{"formula": "SbTeSe₃", "sg": "P2₁/m, monoclinic", "case": "under an applied pressure of 6 GPa", "xc": "DFT-PBEsol", "near-Fermi-level density of states (DOS, window half-width ≈ 0.2 eV) [states/eV per atom]": 0.237}
{"formula": "PtRhNiAl₃", "sg": "P4mm, tetragonal", "case": "+2.4% uniaxial strain parallel to [110]", "xc": "DFT-HSE06", "near-Fermi-level density of states (DOS, window half-width ≈ 0.2 eV) [states/eV per atom]": 0.268, "energy relative to the unstrained structure [meV per atom]": 4.877, "axial stress under uniaxial loading (tensile positive) [GPa]": 4.367}
{"formula": "TiV3C3", "sg": "R3m", "xc": "DFT-r2SCAN", "near-Fermi-level density of states (DOS, window half-width ≈ 0.2 eV) [states/eV per atom]": 0.683}
{"formula": "In6GaBi", "sg": "P4/mmm", "case": "+3% biaxial strain in the (100) plane", "xc": "DFT-HSE06", "near-Fermi-level density of states (DOS, window half-width ≈ 0.2 eV) [states/eV per atom]": 0.371}
{"formula": "Ta₂Mn₃Al", "sg": "P4/mmm, tetragonal", "case": "(110)-plane biaxial strain: -1.2%", "xc": "DFT-r2SCAN", "near-Fermi-level density of states (DOS, window half-width ≈ 0.2 eV) [states/eV per atom]": 0.786, "electron spin polarization in an energy window around EF [%]": 14.20, "highest spin moment of any atom [μB]": 2.554}
{"formula": "D022 Mn₃Ga", "sg": "I4/mmm, tetragonal", "case": "under an applied pressure of 4 GPa", "xc": "BEEF-vdW", "near-Fermi-level density of states (DOS, window half-width ≈ 0.2 eV) [states/eV per atom]": 0.801, "Fermi-surface average of vF [10⁵ m/s]": 2.340, "electron spin polarization in an energy window around EF [%]": 11.00, "highest spin moment of any atom [μB]": 2.295, "experiment": "Mn3Ga (I4/mmm) at ambient pressure: ordered moment = 2 μB (powder, for Mn, neutron diffraction)"}
{"formula": "Pd₂Sn₃", "sg": "P6₃/mmc, hexagonal", "case": "(101̄0)-plane biaxial strain: -1.5%", "xc": "r2SCAN+D3(BJ)", "near-Fermi-level density of states (DOS, window half-width ≈ 0.2 eV) [states/eV per atom]": 0.293, "energy relative to the unstrained structure [meV per atom]": 4.211, "mean in-plane stress σ∥ (positive = tensile) [GPa]": -2.022}
{"formula": "Sn₂Cd₃Se₂Te₃", "sg": "Imm2, orthorhombic", "case": "constrained to the Sn₂Ge₃Se₂Te₃ lattice", "xc": "DFT (LDA)", "near-Fermi-level density of states (DOS, window half-width ≈ 0.2 eV) [states/eV per atom]": 0.192}